Simulation summary

VAg₃Se₄ [Ima2] was studied in SevenNet-l3i5 (machine-learned potential), where its V/N equals 25.3 Å³/atom. When Ti3O5 (C2/c) is measured, the volume is 10.68 Å³/atom (300 K, diffraction). Within MACE-MPA-0 (machine-learned potential), γ-trititanium pentaoxide [C2/c] is found to have a V/N of 10.8 Å³/atom. Within vdW-DF-C09, AuHSe [P-1] is found to have a V/N of 20.0 Å³/atom. MgPd2Ag [P4/mmm] was studied in GGA-PBEsol, where its V/N equals 15.5 Å³/atom. Within GGA-PBEsol, CrW₄NbTiTa [R3̄m] (R3̄m ordering, 100% unlike pairs) is found to have a V/N of 15.5 Å³/atom. Within MACE-MPA-0 (machine-learned potential), IrY₃ [Cmcm] is found to have a V/N of 27.3 Å³/atom. Fe₂MoMnAs₄ [Pm] was studied in r2SCAN meta-GGA, where its V/N equals 15.5 Å³/atom. Within HSE06 hybrid DFT, Hg₂BeSe₂Te [P3m1] is found to have a V/N of 26.9 Å³/atom. Cd₄CuAg [C2/m] was studied in PET-OMat-S (machine-learned potential), where its V/N equals 19.2 Å³/atom. PdTiSi [Pnma] was studied in vdW-DF3-opt1, where its V/N equals 14.6 Å³/atom. TiCoNiZn [F-43m] was studied in HSEsol, where its V/N equals 11.7 Å³/atom. Experimentally, unstrained C7H5NO5 (P-1) has a volume of 10.21 Å³/atom (298 K, diffraction). C₇H₅NO₅ [P1̄] (+0.75% isotropic strain within the (001) plane) was studied in r²SCAN+D3(BJ), where its V/N equals 9.6 Å³/atom. Within HSE06+D3, ordered Ga₀.₈₇₅Al₀.₁₂₅Te₀.₁₂₅Se₀.₈₇₅ [P3m1] is found to have a V/N of 25.8 Å³/atom. InHf₃C [Cmcm] was studied in GGA-PBEsol, where its V/N equals 17.9 Å³/atom. Within MACE-MPA-0 (machine-learned potential), ScFeLa₂Se₆ [Fm3̄m] is found to have a V/N of 23.8 Å³/atom. Al2SeS [P-6m2] was studied in r²SCAN+D3(BJ), where its V/N equals 23.2 Å³/atom.